Computed values

## Zn2SbBr (space group P-4m2)
PET-OMAD-S (machine-learned potential) results
atomic volume: 27.4 Å³/atom

## MnAlPb (space group I4mm)
LDA results
remark: doubtful: it relaxed to a cell whose proportions differ from the given one's by over 8%
atomic volume: 18.5 Å³/atom

## Ag4S3O3 (space group P1), pressurized to 2.5 GPa
PBEsol results
atomic volume: 15.3 Å³/atom

## TaIrSi (space group F-43m), biaxial ε∥ = -0.75%, (001) plane
PET-MAD-S 1.6 (machine-learned potential) results
atomic volume: 17.3 Å³/atom
observed: unstrained TaIrSi (Pnma): volume = 14.64 Å³/atom (diffraction)

## Ge3C (space group P63mc)
GFN1-xTB (tight binding) results
atomic volume: 18.6 Å³/atom

## In3GaN2As2 (space group Cm), biaxial ε∥ = +0.5%, (010) plane
PET-MAD-S 1.6+D3(BJ) (machine-learned potential) results
atomic volume: 19.7 Å³/atom

## RbMgBiBr6 (space group P312)
HSE06 results
atomic volume: 38.5 Å³/atom

## MgZr4Cu (space group P4/mmm)
HISS results
atomic volume: 21.8 Å³/atom

## AlAs (space group P42/mnm), -2.4% uniaxial strain along [110]
LDA results
atomic volume: 23.3 Å³/atom
observed: unstrained AlAs (F-43m): volume = 22.67 Å³/atom (diffraction)

## Hf3TiC2N2 (space group P4mm)
HSE12s results
atomic volume: 11.5 Å³/atom

## MgLaAg2Al (space group I-4m2)
HSEsol results
atomic volume: 22.2 Å³/atom

## Mg2BrI3 (space group Pm), +1.5% [010] uniaxial strain
HSE06+D3 results
atomic volume: 33.7 Å³/atom

## Cu2GaAl3 (space group P-4m2)
HSE06 results
atomic volume: 15.9 Å³/atom

## Y4Zr4Pb3Sb (space group I4mm)
HSE06 results
atomic volume: 26.5 Å³/atom

## molybdenum monoarsenide (space group P-6m2), -1% [0001] uniaxial strain
PBEsol results
atomic volume: 15.8 Å³/atom

## HfPtSe2Te2 (space group C2/m)
optB88-vdW results
atomic volume: 26.5 Å³/atom